Cu2SnSSe2 [Cmc21] by DFT-PBEsol -> G_Hill 24.55 GPa, Hill-averaged Young's modulus 65.78 GPa, ν (Hill average) 0.340, longitudinal sound speed in the polycrystalline material 4.263 km/s, transverse acoustic velocity vT in polycrystalline form 2.100 km/s, ΘD (elastic) 251.8 K
VNi6In [P4/mmm] by DFT-PBEsol (remark: doubtful) -> ab-plane electron-phonon resistivity at 300 K 15.58 μΩ·cm, ρph(300 K) along c 15.08 μΩ·cm, electron-phonon mass enhancement parameter λ 0.049, average distance an electron travels between collisions at 300 K 34.47 nm
MgY3N [Pmmm] by DFT (LDA) -> volume 22.2 Å3/atom
VRu2Zn [No. 123], under 16 GPa by PET-OMAD-S (machine-learned potential) -> minimum optical phonon frequency ω_min at the Γ point (imaginary modes negative) 161.9 1/cm
Fe4AsP [No. 74] by DFT-HSE06 (remark: not the ground state; doubtful: the cell isn't fully relaxed) -> total magnetic moment per atom 2.14 μB per atom
Al5Ge3 [No. 1] by DFT-HSE06 (remark: doubtful: it relaxed to a cell whose proportions differ from the given one's by over 8%) -> calculated VBM–CBM gap 0.00 eV
ThCr2Si2-type LaCo2P2 [No. 139] by DFT (LDA) -> near-Fermi-level density of states (DOS, window half-width ≈ 0.2 eV) 0.822 states/eV per atom, spin polarization around the Fermi energy 15.98 %, maximum site-projected spin moment 0.417 Bohr magnetons [experiment: ordered moment = 0.46 μB (single crystal, for Co, 2 K, spontaneous magnetisation per Co)]
MgSc2HfN4 [No. 10] by DFT-r2SCAN -> cell length a 5.462 Å, b-axis length 3.182 Å, unit-cell edge length c 5.478 Å, crystallographic density Dx 6.436 g/cm^3, avg. NN distance rNN 2.218 Å, β angle of the conventional unit cell 109.1 deg